Simulation summary

DFT-PBE predicts that CaCu₂O₄ (calcium copper oxide) (space group I4₁/a) (nonmagnetic calculation) has a formation energy of -1.3 eV/atom.
DFT-HSE06 gives CsZn₄As₃ (cesium zinc arsenide) (space group P4/mmm) a formation energy of -0.4 eV/atom.
r2SCAN+U gives LiFeSi₂O₆ (space group P3₂) a formation energy of -2.5 eV/atom.
DFT-r2SCAN gives Eu2NI (space group R-3m) a formation energy of -1.4 eV/atom.
DFT-r2SCAN predicts that NaPS₃ (space group Cc) has a formation energy of -0.7 eV/atom.
DFT-r2SCAN gives TaBO₄ (space group I4₁/a) a formation energy of -2.7 eV/atom.
DFT-r2SCAN predicts that intermetallic LuNi (space group Pnma) has a formation energy of -0.5 eV/atom. As measured, it has a formation enthalpy of -94.59 kJ/mol (powder, high-temperature direct synthesis calorimetry).
r2SCAN+rVV10 predicts that Cs₂CaBr₄ (cesium calcium bromide) (space group I4/mmm) (nonmagnetic calculation) has a formation energy of -2.2 eV/atom.
DFT-r2SCAN gives intermetallic HoMgGa (space group P6̄2m) a formation energy of -0.6 eV/atom.
DFT-r2SCAN gives intermetallic MgTiIrGa (space group F4̄3m) a formation energy of -0.6 eV/atom.
r2SCAN+rVV10 gives Li3HoBr6 (space group C2/m) a formation energy of -1.9 eV/atom.
DFT-r2SCAN gives HBO₂ (space group Pna2₁) a formation energy of -1.9 eV/atom. Measurements on HBO2 (orthorhombic, Pnma) find a formation enthalpy of -788.76 kJ/mol (298 K).
DFT-r2SCAN predicts that ordered Sr₀.₅Ca₀.₅Al₂O₄ (space group Imm2) has a formation energy of -3.3 eV/atom.
DFT-r2SCAN predicts that MgMn₂As₂ (magnesium manganese arsenide) (space group P4̄m2) has a formation energy of -0.6 eV/atom.
r2SCAN+U gives Mg3FeO4 (space group C2/m) a formation energy of -2.6 eV/atom.
r2SCAN+U+rVV10 gives Rb₂MnCl₅ (rubidium manganese chloride) (space group Cmcm) a formation energy of -1.8 eV/atom.